Computed values

r2SCAN run on tetragonal Rb₂KMnF₅ (P4/mbm) finished: highest spin magnetic moment among all atomic sites = 4.520 Bohr magnetons
r2SCAN run on tetragonal TiVO₄ (I4̄m2), initial space group: Pmn21 finished: highest spin magnetic moment among all atomic sites = 0.833 Bohr magnetons
PBE run on MnCoF4 (Cmm2), -1.6% uniaxial strain along [010] finished: highest spin magnetic moment among all atomic sites = 4.540 Bohr magnetons, E_strain = 1.541 meV per atom, uniaxial stress σ (positive in tension) = -2.219 GPa
r2SCAN run on rhombohedral CdCr₃O₇ (R3̄) finished: highest spin magnetic moment among all atomic sites = 2.250 Bohr magnetons
r2SCAN run on orthorhombic Zn₂V₃CoO₈ (Cmc2₁) finished: highest spin magnetic moment among all atomic sites = 2.670 Bohr magnetons
PBE run on GdYBr₆, freestanding sheet finished: highest spin magnetic moment among all atomic sites = 6.767 Bohr magnetons
r2SCAN run on monoclinic Na₂Cu₂TeO₆ (C2/m) finished: highest spin magnetic moment among all atomic sites = 0.650 Bohr magnetons
TASK run on NiCO3 (R-3c) finished: highest spin magnetic moment among all atomic sites = 1.738 Bohr magnetons; vs experiment: ordered moment = 1.9 μB (for Ni, at 4.5 K, by neutron diffraction, on a powder)
AM05 run on trigonal NiAs₂O₆ (P3̄1m) finished: highest spin magnetic moment among all atomic sites = 1.606 Bohr magnetons; vs experiment: ordered moment = 2.11 μB (for Ni, neutron powder diffraction)
PBE+U run on hexagonal EuMn₆Sn₄Ge₂ (P6/mmm) finished: highest spin magnetic moment among all atomic sites = 6.740 Bohr magnetons
PBEsol+U run on CuCl₂, freestanding sheet, +3% in-plane uniaxial strain perpendicular to the shortest lattice vector, other dimensions fixed (remark: doubtful: it relaxed to a cell whose proportions differ from the given one's by over 8%) finished: highest spin magnetic moment among all atomic sites = 0.556 Bohr magnetons, E_strain = 1.028 meV per atom, 2D uniaxial stress σ (positive in tension) = 0.333 N/m
PBEsol run on rhombohedral NiO (R3̄m), biaxially strained by +1% in the (112̄0) plane finished: highest spin magnetic moment among all atomic sites = 1.269 Bohr magnetons, E_strain = 1.503 meV per atom, direction-averaged in-plane stress σip (positive for tension) = 2.943 GPa; vs experiment: unstrained NiO (NaCl type, rhombohedrally distorted, R-3m): ordered moment = 1.8 μB (for Ni)
PBE+D3(BJ) run on monoclinic CrI₂ (P2₁), biaxially strained by +4.5% in the (010) plane finished: highest spin magnetic moment among all atomic sites = 3.650 Bohr magnetons, E_strain = 19.09 meV per atom, direction-averaged in-plane stress σip (positive for tension) = 2.079 GPa; vs experiment: unstrained CrI2 (Cmc21): ordered moment = 2.95 μB (for Cr, 8 K, time-of-flight neutron powder diffraction)
r2SCAN run on monoclinic LiCo₂F₇ (C2/c) finished: highest spin magnetic moment among all atomic sites = 3.190 Bohr magnetons
PBE+U run on MgFeBO4 (Pnma) finished: highest spin magnetic moment among all atomic sites = 4.310 Bohr magnetons
PBE+U run on cubic Rb₃GdF₆ (Fm3̄m) finished: highest spin magnetic moment among all atomic sites = 6.830 Bohr magnetons